crystal, space group, case, lab value, functional, remark, result
orthorhombic ZrMn2CSi, #63, ferromagnetic order, -, PBEsol, -, ΔH_f -0.60 eV per atom
monoclinic MnS6F2, #12, "AFM, alternating (010) planes", -, rev-vdW-DF2, -, maximum atom-resolved spin moment 4.458 μ_B; total energy relative to the ferromagnetically initialized calculation -1.18 meV per Mn atom
LaSnO2Br, Cm, -, -, MACE-MPA-0 (machine-learned potential), -, ΔH_f -2.42 eV per atom
Ti3PtS8, R-3m, +3% biaxial strain in the (0001) plane, -, GW (G0W0@HSE06), -, calculated electronic band gap 1.32 eV
monoclinic InAuCoSb, #10, -, -, r²SCAN, -, volume 19.7 Å^3/atom
Ba2AlNbO6, Fm-3m, -, -, SevenNet-l3i5+D3(BJ) (machine-learned potential), -, ΔH_f -2.98 eV per atom
TiVCSi, P-3m1, "-2.4% uniaxial strain along [0001], other dimensions held", -, HSE12s, -, calculated electronic band gap 0.00 eV
hexagonal GaZnV, #194, at 3 GPa, -, PBEsol, -, volume change -2.060 %
tetragonal Ni2TaAl, #123, -, -, r²SCAN, -, "near-Fermi-level density of states (DOS, window half-width ≈ 0.2 eV) 0.635 states/eV per atom; ⟨v_F⟩ 5.057 10⁵ m/s; Hill shear modulus 85.02 GPa; Young's modulus (Voigt–Reuss–Hill average) 223.6 GPa; elastic modulus C11 266.8 GPa; elastic modulus C12 174.3 GPa"
tetragonal In5AgCu3, #119, -, -, PET-OMat-S (machine-learned potential), -, volume 20.9 Å^3/atom
trigonal AsS2, #164, -, -, r2SCAN+D3(BJ), -, ΔH_f -0.06 eV per atom
orthorhombic AlIr6Sc5, #71, -, -, HSE06, -, volume 15.9 Å^3/atom
tetragonal CHN, #107, at 2 GPa, -, HSE06+D3, -, calculated E_g (direct) 8.147 eV; 50th-percentile optical transition energy 11.31 eV
rhombohedral SnMnInTlI6, #146, -, -, LAK, -, m_e* 0.43 m₀
triclinic C8H8Fe2N8O4S2, #2, -, -, mTASK, doubtful: a label or description may not fit the structure that was computed, calculated electronic band gap 1.78 eV
triclinic ZnBeSi2As4, #1, -, -, HSE06, -, energy relative to the I-4 ordering -1.346 meV/atom
Mn5Ga2C3, R-3m, -, -, MACE-MPA-0 (machine-learned potential), -, compression modulus 120 GPa
Ni2CuSn, Fm-3m, +4.5% shear strain between [110] and [001], -, HSEsol, -, "near-Fermi-level density of states (DOS, window half-width ≈ 0.2 eV) 0.356 states/eV per atom; ⟨v_F⟩ 9.241 10⁵ m/s; strain-induced change in total energy 8.505 meV/atom; τ 4.803 GPa"
MnFe2PtNi2, P2/m, -, -, PET-OMat-S (machine-learned potential), -, Hill shear modulus 71.82 GPa; Young's modulus (Voigt–Reuss–Hill average) 192.2 GPa; Poisson's ratio (Voigt–Reuss–Hill average) 0.338; longitudinal wave velocity of the polycrystalline aggregate 5.277 km/s; polycrystalline transverse sound velocity 2.608 km/s; Debye temperature from elastic constants 375.0 K
monoclinic In2Ni2Eu, #12, -, -, PBEsol, without LO-TO splitting, highest optical phonon frequency at Γ 235 1/cm
tetragonal PtScSi, #109, -, -, PBEsol, -, mass per unit volume 8.405 g/cm3; average nearest-neighbor distance ⟨d_NN⟩ 2.521 angstrom; lattice constant a 3.796 angstrom; c 14.71 angstrom; Sc-site bond length averaged over the 12 nearest neighbours 3.000 angstrom
tetragonal ScCaSb2, #139, +3.6% (001) biaxial strain, -, r2SCAN+rVV10, -, calculated electronic band gap 0.00 eV
orthorhombic Cd7Gd3, #65, -, -, r²SCAN, -, magnetic moment 2.27 μ_B/atom
3R β-indium sesquiselenide, -, -, volume 27.85 Å³/atom (diffraction), rev-vdW-DF2, -, volume 25.5 Å^3/atom